Computed values

cubic Rb2S by RPBE → volume per atom 43.0 Å³/atom [measured: volume = 37.31 Å³/atom (diffraction)]
MoCdTeO6 (space group P-421m, no. 113), geometry: r2SCAN-rVV10 by PBE0 → theoretical min. direct gap 5.14 eV [measured: band gap = 3.59 eV (tetragonal)]
K2CeP2O8 (space group I41/amd, no. 141) by PBE → lattice constant a 6.921 Å, unit-cell parameter c 17.934 Å [measured: a = 7.032, c = 16.68 Å (diffraction)]
Ni12LaB6 (space group Cmc21, no. 36) by LAK → net magnetic moment μ 0.00 μB/atom
Heusler AlHfPd2 (space group Fm-3m, no. 225) by rev-vdW-DF2 → volume per atom 16.3 Å³/atom
Ag2RbSbS4 (space group P3221, no. 154) by MS2 → theoretical energy band gap 0.91 eV
Cs2In2Te6O16 (space group P-1, no. 2) by r2SCAN → lattice constant a 5.825 Å, unit cell dimension b 7.850 Å, unit-cell parameter c 11.344 Å, lattice angle α 79.25 deg, unit-cell angle β 89.46 deg, interaxial angle gamma 70.06 deg
KV4O10 (space group Cmcm) by r2SCAN+D4 → lattice constant a 3.639 Å, unit cell dimension b 11.463 Å, unit-cell parameter c 18.829 Å [measured: a = 3.678, b = 11.612, c = 18.633 Å (diffraction, on the paper's own axes)]
tetragonal Pb3O4 by HSE06 → theoretical min. direct gap 2.23 eV
Cu (space group Fm-3m) by PBE+D3 → B0 167 GPa [measured: bulk modulus = 140 GPa (cold-drawn)]
RbSb (space group P212121, no. 19), geometry: r2SCAN-rVV10 by G0W0@r2SCAN → theoretical energy band gap 1.44 eV [measured: band gap = 0.88 eV]
CsLu7S11 (space group Cmce) by optB88-vdW → volume per atom 25.1 Å³/atom [measured: volume = 25.13 Å³/atom (293 K, diffraction)]
BaNiF4 (space group Cmc21) by r2SCAN+rVV10 (remark: in its own antiferromagnetic order) → net magnetic moment μ 0.00 μB/atom
pseudobrookite Ti2MgO5 by vdW-DF-cx → B0 169 GPa [measured: bulk modulus = 167 GPa (single crystal, high-pressure single-crystal X-ray diffraction to 8 GPa)]
rocksalt MgO by HSE06 → heat of formation -2.80 eV atom⁻¹ [measured: formation enthalpy = -601.7 kJ/mol (298.15 K, coarse-grained)]
Fe2Ge3 (space group P-4c2, no. 116) by revPBE → Fe spin moment 0.70 Bohr magnetons
GdPd3 (space group Pm-3m) by AM05 → heat of formation -0.84 eV atom⁻¹ [measured: formation enthalpy = -319 kJ/mol (powder, direct synthesis calorimetry)]
monticellite (MgCaSiO4) by revPBE+D3 → isotropic modulus of rigidity 55.4 GPa, polycrystalline elastic modulus E 141 GPa, ν_iso 0.274, single-crystal elastic constant C11 144 GPa, single-crystal elastic constant C12 76.1 GPa, single-crystal elastic constant C13 57.5 GPa [measured: shear modulus = 55.2 GPa (monticellite (olivine), single crystal, 298 K, isotropic average)]
Ta2MgBa3O9 (space group P-3m1, no. 164) by HSE06 → theoretical energy band gap 4.93 eV
OsSb2 (space group Pnnm) by RPBE → heat of formation 0.03 eV atom⁻¹ [measured: formation enthalpy = -22.2 kJ/mol, or -0.0767 eV/atom (powder, high-temperature direct synthesis calorimetry)]
CsTa3O12Se2 (space group P-3m1, no. 164) by vdW-DF3-opt2 → volume per atom 15.6 Å³/atom [measured: volume = 15.47 Å³/atom (293 K, diffraction)]
eskolaite (Cr2O3) by r2SCAN+D3 (remark: the highest polar mode's) → zone-center TO phonon frequency 623 cm⁻¹
rhodochrosite (MnCO3) by vdW-DF-cx → volume per atom 10.1 Å³/atom [measured: volume = 10.32 Å³/atom (diffraction)]
NbCuK2S4 (space group Fddd, no. 70) by vdW-DF-cx → volume per atom 25.5 Å³/atom [measured: volume = 26.50 Å³/atom (diffraction)]